## Cs2SnI6 (Fm-3m)
HSEsol results
calculated band gap: 0.63 eV

## CsCl-type CdAg
r²SCAN results
volume per atom: 18.8 Å³/atom
lab value: volume = 18.46 Å³/atom (diffraction)

## β-lithium orthovanadate, +0.8% uniaxial deformation along [010]
r²SCANh results
calculated smallest direct gap: 5.251 eV
lab value: unstrained Li3VO4 (Pmn21): optical gap = 3.87 eV (single crystal, UV-visible transmission edge)

## tetragonal KLaNb2O6 (P4/mmm, no. 123)
r²SCAN results
DOS within ~0.2 eV of EF: 0.288 states/eV per atom